ZrTi2N3 (I4/mmm), ε_biax = +2% in the (001) plane, all other strains zero
functional: DFT (r2SCAN)
near-Fermi-level density of states (DOS, window half-width ≈ 0.2 eV): 0.402 states/eV per atom
ΔE vs. the undeformed cell: 17.29 meV/atom
avg. in-plane stress (+ = tension): 12.42 GPa

ordered Sn0.75Si0.25C (P-43m), (001)-plane biaxial strain: -0.8%
functional: PBE+D3
hole effective mass (harmonic mean over directions): 0.509 mₑ
ΔE vs. the undeformed cell: 1.540 meV/atom
avg. in-plane stress (+ = tension): -2.118 GPa

ordered Hg0.5Zn0.5S0.5Se0.5 (R3m)
functional: DFT-PBE
formation energy per atom: -0.41 eV atom⁻¹

ordered W0.25Mo0.75Se1.5Te0.5 (P3m1), under uniaxial strain of +2% in the [1-100] direction
functional: HSE06@PBE
calculated energy gap: 1.11 eV

ordered Ba0.5Sr0.5TiO3 (P4/mmm)
functional: DFT-PBEsol
calculated energy gap: 1.81 eV
observed: Ba0.5Sr0.5TiO3 (alloy, Pm-3m): optical gap 3.96 eV (film)

roquesite (CuInS2), (100)-plane biaxial strain: -2%
functional: PET-OMat-S (machine-learned potential)
ΔE vs. the undeformed cell: 3.809 meV/atom
avg. in-plane stress (+ = tension): -1.408 GPa

ZrSiC2 (R3m), +0.8% uniaxial strain along [0001]
functional: DFT-PBE
average volume per atom: 13.5 Å³ per atom

KYAu10 (P6/mmm)
functional: DFT-PBEsol
density: 14.40 g/cm3
average nearest-neighbor distance: 2.843 Å
cell parameter a: 5.528 Å
cell length c: 9.140 Å
average first-shell bond length around the Au site: 2.779 Å

GeSi2 (P-3m1), (0001)-plane biaxial strain: +2%
functional: SevenNet-0 (machine-learned potential)
ΔE vs. the undeformed cell: 7.579 meV/atom
avg. in-plane stress (+ = tension): 2.776 GPa

ordered Sc0.5In0.5N (P4/mmm), under uniaxial strain of +0.5% in the [110] direction
functional: DFT (LDA)
remark: without LO-TO splitting
ω_max(Γ): 529 cm⁻¹

Cs2LiSbI6 (Fm-3m), (001)-plane biaxial strain: -0.75%
functional: DFT-PBEsol
remark: without LO-TO splitting
ω_max(Γ): 216 cm⁻¹

Ga4NPAs2 (I-4)
functional: PBE+D4
calculated energy gap: 0.42 eV

Cs2Co2O3 (Pnma)
functional: PBE+U
total magnetic moment per atom: 0.00 μB per atom

FeB-type ZrSi
functional: DFT-PBEsol
near-Fermi-level density of states (DOS, window half-width ≈ 0.2 eV): 0.265 states/eV per atom

PtFeNi6 (Fm-3m), (001)-plane biaxial strain: -0.75%
functional: DFT-PBEsol
density: 11.27 g/cm3
average nearest-neighbor distance: 2.491 Å
minimum distance from Ni to its nearest neighbors: 2.491 Å
longest Ni–X distance (X = first-shell neighbor): 2.512 Å
strain perpendicular to the (001) plane: 0.869 %

Ir2RuPtSi8 (Pmm2)
functional: PET-OMat-S (machine-learned potential)
formation energy per atom: -0.46 eV atom⁻¹

HfRhGe (P-62m), -2% biaxial strain in the (0001) plane
functional: PET-OMat-S (machine-learned potential)
ΔE vs. the undeformed cell: 8.775 meV/atom
avg. in-plane stress (+ = tension): -4.176 GPa

ordered PbZr0.5Ti0.5O3 (Pmm2), (010)-plane biaxial strain: +0.5%
functional: SevenNet-0 (machine-learned potential)
ΔE vs. the undeformed cell: 0.295 meV/atom
avg. in-plane stress (+ = tension): 0.642 GPa

AlN (P63/mmc)
functional: GW (G0W0@PBEsol)
calculated minimum vertical band gap: 3.972 eV
observed: AlN (F-43m): smallest direct gap 5.93 eV (film, spectroscopic ellipsometry)

AuGa3 (Amm2), (001)-plane biaxial strain: +3%
functional: DFT-PBEsol
calculated energy gap: 0.00 eV

Mo4Co3Ni5Sn4 (P-43m)
functional: DFT-PBE
average volume per atom: 14.3 Å³ per atom

TaRuCoPt (P4mm)
functional: PET-OMat-S (machine-learned potential)
c11: 216.0 GPa
c12: 236.7 GPa
c13: 174.4 GPa
c33: 344.7 GPa
c44: 93.91 GPa

KLaHf2O6 (Amm2), at 8 GPa
functional: revPBE
calculated energy gap: 3.65 eV

cubic V3Si
functional: DFT-PBEsol
average volume per atom: 12.6 Å³ per atom
observed: volume 13.30 Å³/atom (diffraction)